Simulation summary

According to r2SCAN meta-GGA, rhombohedral B₁₃N₂ has a cell length a of 5.482 angstrom, a unit-cell parameter c of 12.38 angstrom, a density of 2.605 g/cc, an average nearest-neighbor distance of 1.598 angstrom, a minimum first-shell distance around N of 1.418 angstrom and a largest N–ligand distance in the first coordination shell of 1.569 angstrom. Experiment gives it a = 5.446, c = 12.265 Å (297 K, diffraction) and a density of 2.666 g/cm³.

At the SCAN level, Zr3TiSe8 (Pmm2) (remark: doubtful: it includes the strain energy of another functional's geometry) shows a formation enthalpy of -1.12 eV atom⁻¹.

According to PBE+rVV10L, LaIr₃Si₂ (No. 191) has a N(E) within ~0.2 eV of EF of 0.319 states/eV per atom.

According to DFT (PBEsol), BaAl₂ZrO₆ (No. 155) has a density of 5.801 g/cc, an average nearest-neighbor distance of 1.996 angstrom, a cell length a of 5.349 angstrom and a unit-cell parameter c of 13.12 angstrom.

According to DFT (PBE), NiAs-type SnCu has a cell length a of 4.201 angstrom, a unit-cell parameter c of 5.070 angstrom, a density of 7.810 g/cc and an average nearest-neighbor distance of 2.636 angstrom. Experiment gives it a = 4.19, c = 5.08 Å (NiAs type).

According to DFT (PBE), zinc-blende ScN (F-43m) (at 4.5 GPa) (remark: without LO-TO splitting) has a maximum zone-center phonon frequency (no LO-TO splitting) of 508 1/cm. As measured, ScN (Fm-3m) has a highest zone-centre phonon of 340.7 cm⁻¹ (film, spectroscopic ellipsometry).

According to PET-OMat-S (machine-learned potential), Nb₂CSn MAX phase has a volume per atom of 16.1 Å³ per atom.

At the GFN1-xTB (tight binding) level, an atomically thin sheet of WSSe (uniaxial Δa/a0 = +0.75%, with a the shortest lattice vector) shows a strain energy Es of 0.580 meV/atom and a σ2D (uniaxial, tensile positive) of 0.802 N/m.